compound; space group; system; observed; method; remark; result
Co4AlIn2Ge; Pmmm; ε_biax = +1.5% in the (001) plane; -; optB88-vdW; -; theoretical energy gap 0.00 eV
SrInAlTeSe3; Aem2; -; -; PET-MAD-S 1.6 (machine-learned potential); -; V/N 30.6 Å3/atom
NiPd5GeSi2; Amm2; -; -; DFT-PBEsol; without LO-TO splitting; ω_max(Γ) 380 cm-1
Zn5S2SeTe2; Cm; ε_biax = +2% in the (001) plane; -; r2SCAN+rVV10; -; V/N 23.7 Å3/atom
MgAg2SiSe4; Pmn21; -; -; HSEsol; -; theoretical energy gap 1.86 eV
CuCrO2; Cmcm; ε = +3% along [100], all other strain components zero; unstrained CuCrO2 (R-3m): band gap 3.2 eV; B3PW91; -; theoretical energy gap 3.48 eV
InBN2; P-4m2; -; -; LDA+SOC; -; directionally averaged hole effective mass (harmonic mean) 0.314 m_0
wurtzite CdS; -; -; volume 25.12 Å³/atom (diffraction); PET-OMAD-S (machine-learned potential); -; V/N 24.8 Å3/atom
Y2PdAg; P4/mmm; -; -; DFT (r2SCAN); -; enthalpy of formation -0.63 eV per atom
CuBi2VO6; C2/m; -; -; DFT-PBEsol; -; density of states within about 0.2 eV of the Fermi energy 0.260 states/eV per atom
NaLiIn2O4; I-4; -; -; hybrid DFT (HSE06); -; theoretical energy gap 3.07 eV
KMgCuS2; P2/c; -; -; hybrid DFT (HSE06); -; theoretical Eg (direct) 3.770 eV
Hf2PtSe3Te3; Cm; ε_[010] = -1%, uniaxial; -; r2SCAN+D3(BJ); -; "distance from tellurium to the furthest atom in its first coordination sphere 2.943 Å; average transverse strain 0.280 %"
SrLa2ZrO6; R-3; -; -; SevenNet-l3i5 (machine-learned potential); -; enthalpy of formation -3.27 eV per atom
TiWGe; P-62m; -; -; PET-OMAD-S (machine-learned potential); -; minimum optical phonon frequency ω_min at the Γ point (imaginary modes negative) 93.62 cm-1
CaSnTe2; P4/mmm; -; -; HLE16; -; me* 0.16 m_0
MgCd3Te4; I-42m; -; -; r2SCAN+rVV10+SOC; -; enthalpy of formation -0.63 eV per atom
Ga3AlP3N; Pmm2; -; -; WC; -; V/N 17.7 Å3/atom
CsRbH4N2; Pm; +3% biaxial strain in the (001) plane, other dimensions held; -; hybrid DFT (HSE06); -; theoretical energy gap 3.19 eV
LaAg4Ga2; I4/mmm; -; -; DFT-PBEsol; -; "density of states within about 0.2 eV of the Fermi energy 0.391 states/eV per atom; VRH shear modulus G 27.24 GPa; isotropic Young's modulus in the Voigt–Reuss–Hill (VRH) scheme 74.30 GPa; C11 137.1 GPa; C12 79.64 GPa; C13 53.87 GPa"
1T-HfS2; P-3m1; at p = 6 GPa; -; PET-MAD-S 1.6+D3(BJ) (machine-learned potential); -; V/N 19.8 Å3/atom
TaO; R-3m; at p = 4 GPa; -; hybrid DFT (HSE06); -; theoretical energy gap 0.00 eV
TaW2Mo; Immm; at p = 4 GPa; -; DFT-PBEsol; -; V/N 15.8 Å3/atom
Cs4Ca2Te3S; Cm; -; -; PET-OMat-S (machine-learned potential); -; "frequency of the highest optical mode at Γ in the computed cell 266.6 cm-1; energy relative to the composition-weighted average of Cs2CaTe2 and Cs2CaS2 in their Ibam forms 3.387 meV atom⁻¹"
WPt5; P-62m; +3% uniaxial strain along [1-100]; -; optB88-vdW; -; V/N 15.9 Å3/atom
RuNiCuGa; F-43m; -; -; HISS; -; V/N 12.2 Å3/atom
baddeleyite-type TiO2; -; shear strain of +4.5% between the [100] and [010] directions; -; DFT-PBEsol; -; "elastic strain energy 7.914 meV atom⁻¹; σ_shear 5.854 GPa"
Y3Sc2GaN6; Cmmm; -; -; hybrid DFT (HSE06); -; enthalpy of formation -1.52 eV per atom
Rb2Na2HgAs2; R-3m; same cell size and shape as K2Na2HgAs2; -; hybrid DFT (HSE06); without LO-TO splitting; ω_max(Γ) 255 cm-1
BaPtZnGe2; I-4m2; -; -; hybrid DFT (HSE06); -; enthalpy of formation -0.60 eV per atom
In5As2Sb3; Imm2; -; -; DFT (r2SCAN); without LO-TO splitting; ω_max(Γ) 210 cm-1
ZnSiO3; Amm2; same cell size and shape as ZnGeO3; -; CAM-B3LYP; -; theoretical Eg (direct) 7.713 eV